At the LAK level, AgC2N3 in Cmcm (-1% uniaxial strain along [001]) shows an effective mass of electrons of 0.46 mₑ.
At the HSE06 hybrid DFT level, anticotunnite Li2O (-1.5% uniaxial strain parallel to [001]) (remark: doubtful: the differences between the cells may be largely numerical noise or rounding) shows an effective mass of electrons of 0.77 mₑ.
According to LMBJ, KBaTeF in P4/nmm has an effective mass of electrons of 0.67 mₑ.
According to GGA-PBEsol, In2Al4As5Sb in P3m1 has an effective mass of electrons of 0.07 mₑ.
At the r2SCAN+D4 level, C4H4N8 in P21/c (external pressure of 4 GPa) shows an effective mass of electrons of 1.33 mₑ.
According to r2SCAN meta-GGA, Sc2GeSe4 in C2/m (remark: doubtful) has an effective mass of electrons of 0.80 mₑ.
According to vdW-DF-cx, SiF4 in C2/c has an effective mass of electrons of 0.69 mₑ.
According to vdW-DF2, Rb2NaFeBr6 in Fm-3m (remark: not the ground state; doubtful) has an effective mass of electrons of 2.77 mₑ.
According to r2SCAN meta-GGA, rhombohedral KNbO3 ((11-20) biaxial strain, ε_∥ = -4.5%, ε_⊥ = 0) has an effective mass of electrons of 0.43 mₑ.
According to r2SCAN meta-GGA, LaYbSe2S in Cmc21 (+0.75% uniaxial strain parallel to [010]) has an effective mass of electrons of 0.55 mₑ.
At the r2SCAN meta-GGA level, SnGeSi4N8 in Pm shows an effective mass of electrons of 0.44 mₑ.
According to r2SCAN meta-GGA, CsTl2NbSe4 in I-42m (remark: doubtful) has an effective mass of electrons of 1.12 mₑ.
According to EV93, C16H8N2 in P-1 (at 2 GPa) has an effective mass of electrons of 2.06 mₑ.
According to DFT-LDA, K2LiScBr6 in P4/mbm has an effective mass of electrons of 0.89 mₑ.
At the optB86b-vdW level, InP (shear strain of +2.25% between the [001] and [110] directions) shows an effective mass of electrons of 0.04 mₑ. Experiment gives unstrained InP (zincblende, F-43m) an electron mass of 0.078 m_e.
According to TASK, Al3ScO6 in R-3 (remark: doubtful) has an effective mass of electrons of 2.32 mₑ.
According to optPBE-vdW, In2Al4As3P3 in P3m1 ((0001) biaxial strain, ε_∥ = +1.5%, ε_⊥ = 0) has an effective mass of electrons of 0.10 mₑ.
According to r2SCAN+D3(BJ), F in R-3m (external pressure of 8 GPa) (remark: doubtful: two programs disagree under rVV10) has an effective mass of electrons of 1.14 mₑ.
At the GGA-PBEsol level, La2YBiO4Te2 in Amm2 (-2% uniaxial strain parallel to [010]) (remark: doubtful: the result may have an error that comes from the set-up or the analysis) shows an effective mass of electrons of 1.16 mₑ.
At the r2SCAN meta-GGA level, Li2Ga2SiS6 in Cc shows an effective mass of electrons of 0.47 mₑ.
At the r2SCAN meta-GGA level, Mg4MnCd3S4Te4 in Cm (+4.5% uniaxial strain parallel to [010]) shows an effective mass of electrons of 0.22 mₑ.
At the HSE06+D3(BJ) level, C2N2Se3 in Pnma shows an effective mass of electrons of 0.70 mₑ.
According to r2SCAN meta-GGA, Cd3Zn2STe4 in R3m has an effective mass of electrons of 0.13 mₑ.
According to r2SCAN meta-GGA, HfHgS2 in R-3m has an effective mass of electrons of 0.39 mₑ.
At the GGA-PBEsol level, BiOF in R-3m shows an effective mass of electrons of 0.51 mₑ.
According to HSE06+D3(BJ), C5H12N2S in P21/c (remark: doubtful) has an effective mass of electrons of 2.96 mₑ.
According to rMS-RPBEl, CdZrO3 in R-3 has an effective mass of electrons of 0.53 mₑ.
According to HSE06 hybrid DFT, LiTaF6 in P42/mcm has an effective mass of electrons of 3.50 mₑ.
At the GGA-PBEsol level, Zn5HgSe3Te3 in P3m1 (external pressure of 0.5 GPa) shows an effective mass of electrons of 0.05 mₑ.
At the GGA-PBEsol level, zinc blende CdSe (+0.75% uniaxial strain parallel to [111]) shows an effective mass of electrons of 0.05 mₑ. In the lab, CdSe (F-43m) shows an electron mass of 0.119 m_e (film, doped, 10.5 nm, 4.2 K, cyclotron resonance).
According to GGA-PBEsol, Cs2PbTe2 in Ibam (+1.2% equibiaxial strain in (001)) (remark: doubtful) has an effective mass of electrons of 1.36 mₑ.
At the r2SCAN meta-GGA level, CsLaSn2O6 in P4/mmm (-1% uniaxial strain parallel to [001]) shows an effective mass of electrons of 0.21 mₑ.